Task: estimate the PET-OMAD-S (machine-learned potential) result for Nb6IrRh [Pm-3].
Answer: average volume per atom 17 Å3/atom

Task: estimate the HSE06 result for NiTa2S2O4 [Cm].
Answer: formation energy per atom -1.9 eV/atom

Q: What does PET-OMAD-S+D3(BJ) (machine-learned potential) give for half-Heusler TiIrSb [F-43m] (-2.4% [110] uniaxial strain)?
A: The E_strain is 4.013 meV per atom and the axial stress under uniaxial loading (tensile positive) is -3.100 GPa.

Task: estimate the PBEsol result for La2AlTe [Cmcm].
Answer: average volume per atom 31 Å3/atom

Task: estimate the PBEsol result for NiCo3Si4 [R3].
Answer: average volume per atom 11 Å3/atom

Q: What does WC give for Na3LuF6 [R3]?
A: The average volume per atom is 15 Å3/atom.

Task: estimate the HSE06 result for Zn3Si [Pmmm] (on the lattice of Cu3Si).
Answer: calculated energy gap 0.0 eV

Task: estimate the PBEsol result for MgHfZnGa [Pmmm] (+2.25% biaxial (010) strain at constant perpendicular cell length).
Answer: DOS near E_F (about ±0.2 eV) 0.347 states/eV per atom, mean magnitude of the group velocity on the Fermi surface 6.184 10⁵ m/s, E_strain 11.58 meV per atom and average in-plane stress (tensile positive) 4.543 GPa

Task: estimate the HISS result for HfIn2Zn [I-4m2].
Answer: average volume per atom 20 Å3/atom

Q: What does PBEsol+D3(BJ) give for germanium carbide [P-6m2]?
A: The DOS near E_F (about ±0.2 eV) is 0.373 states/eV per atom, the mean magnitude of the group velocity on the Fermi surface is 9.969 10⁵ m/s and the energy relative to the R3m phase is 1088 meV per atom.

Q: What does PBEsol give for PdNi3Si2 [P4mm]?
A: The average volume per atom is 12 Å3/atom.

Task: estimate the optB86b-vdW result for palladinite (palladium(II) oxide).
Answer: average volume per atom 13 Å3/atom
Experimentally, PdO (P42/mmc) has a volume of 12.23 Å³/atom (diffraction).